First-principles data

r2SCAN gives tetragonal pentatungsten trisilicide (6 GPa) a volume of 14.0 Å³ per atom.
TASK predicts that MgCd2HgSe4 (magnesium cadmium mercury selenide) (P3m1) has a calculated smallest direct gap of 1.484 eV.
optB88-vdW gives V3In (Cmcm) a density of states within about 0.2 eV of the Fermi level of 0.846 states/eV per atom.
SCAN gives GeSnO2Br2 (P4mm) a density of states within about 0.2 eV of the Fermi level of 0.495 states/eV per atom.
PET-OMat-S (machine-learned potential) gives intermetallic MnPtNiSn (F-43m) (4 GPa) a volume of 15.0 Å³ per atom.
r2SCAN gives Zr2CrWTa4C8 (P-1) a density of states within about 0.4 eV of the Fermi level of 0.297 states/eV per atom, a spin polarisation near the Fermi level of -1.83 % and a largest spin moment on one atom of 2.386 μB.
r²SCAN+D3(BJ) gives fluorine (Cmce) (remark: doubtful) a mean electron mass of 2.85 electron masses.
PBEsol gives intermetallic Mn2Ni3Au3 (Pmmm) an energy of formation of -0.04 eV per atom.
HSE06 predicts that BaPdS2 (barium palladium sulfide) (Cmcm) has a calculated band gap of 1.49 eV.
PBEsol predicts that intermetallic Fe5Co3PtNi (P4mm) (-0.5% axial strain in the [110] direction) has a lattice constant a of 2.680 Å, a lattice constant c of 15.91 Å, a density of 10.31 g/cm³, a mean distance to the nearest neighbour of 2.438 Å, a shortest distance from Pt to its first shell of neighbours of 2.656 Å and a longest distance from Pt to its first shell of neighbours of 2.680 Å.
PBEsol gives LuInSc2Tl4Se8 (C2/m) (0.5 GPa) a volume of 25.6 Å³ per atom.
MACE-MPA-0+D3(BJ) (machine-learned potential) predicts that SrAl2SnO6 (strontium aluminum tin oxide) (P-3m1) has a lowest optical phonon at the zone centre (negative if imaginary) of 89.94 cm⁻¹.
HSE06 gives Na2Sb2SeS3 (Pm) a calculated band gap of 1.54 eV.
MS2 predicts that YbScRh2Te2 (ytterbium scandium rhodium telluride) (P-4m2) ((001) in-plane biaxial strain of +1%) has a density of states within about 0.2 eV of the Fermi level of 0.571 states/eV per atom.
PBEsol predicts that Mn2Rh3Sb (manganese rhodium antimonide) (P-3m1) ((0001) in-plane biaxial strain of -3%) has a density of states within about 0.2 eV of the Fermi level of 0.579 states/eV per atom, a spin polarisation near the Fermi level of -6.89 %, a largest spin moment on one atom of 3.677 μB, a magnetocrystalline anisotropy (positive for an easy axis) of 0.099 meV/atom, a magnetocrystalline anisotropy per volume (positive for an easy axis) of 1.121 MJ/m³ and an orbital moment of the most magnetic element of 0.022 μB.
LDA gives Cs3KAg2As2 (cesium potassium silver arsenide) (Pm) a hole mass (harmonic mean over directions) of 1.764 m_e.
As measured, unstrained ZnSnO3 (R-3) has an optical gap of 3.7 eV (at an unstated temperature, by optical absorption). PBEsol predicts that ilmenite-type zinc metastannate (R-3) (under uniaxial strain of -3% in the [0001] direction, other dimensions fixed) has a calculated band gap of 1.52 eV.
PBEsol gives K2GeBr4 (I4/mmm) a bulk modulus of 19 GPa.
HISS gives cobalt diselenide (C2/m) (6 GPa) a density of states within about 0.2 eV of the Fermi level of 0.138 states/eV per atom.
In experiments on unstrained URuGa (ZrNiAl type, P-62m), the band gap is 0 eV (a metal, no gap). r2SCAN predicts that URuGa (P-62m) (+2.25% uniaxial strain along [0001], other dimensions held) has a calculated band gap of 0.00 eV.
rev-vdW-DF2 predicts that AuS2TaO7 (Cmcm) (on the lattice of AgS2TaO7) has a median energy of the optical transitions of 6.568 eV.
PBEsol predicts that Mg2SnGe2O8 (C2/m) has a mean electron mass of 0.31 electron masses.
AM05 predicts that RbCl2 (rubidium chloride) (I4/mmm) ((110) in-plane biaxial strain of -1.5%) has a mean electron mass of 1.43 electron masses.
rVV10 gives carbon disulfide (Cmce) (3 GPa) a hole mass (harmonic mean over directions) of 0.743 m_e.